Formula  Symmetry  Functional  Result  experiment
AlVO4  Pc  r2SCAN+rVV10  ρ_calc 4.12 g cm⁻³; energy relative to the most stable decomposition products 65 meV per atom; E_coh per atom 6.17 eV atom⁻¹  -
lead lanthanum gallium sulfide (PbLaGaS4)  P21  r²SCAN  net spin moment 0.00 μ_B/atom  -
ScIn(BO3)2  R-3  r²SCAN  electron effective mass for density of states calculations 0.73 m_e; effective electron mass mn* in the direction of lowest mass 0.68 m_e; maximum directional electron effective mass 0.97 m_e; vertical energy gap from the conduction band edge to the next band up 0.71 eV; m*_DOS,h 4.33 m_e; mh* along the lightest direction 1.43 m_e  -
Pb2HgBr6  R-3  optB86b-vdW  atomic volume 33.1 Å³ per atom  -
K-Ag-Bi compound K2AgBi  Cmcm  r2SCAN+rVV10  net spin moment 0.00 μ_B/atom  -
Li3FeMoO5  P-1  r2SCAN+U  net spin moment 0.00 μ_B/atom  -
KCe(BO3)(TeO3)  R3  r2SCAN+rVV10  net spin moment 0.00 μ_B/atom  -
A15 SnTa3  -  r²SCAN  atomic volume 18.5 Å³ per atom  volume = 18.36 Å³/atom (diffraction)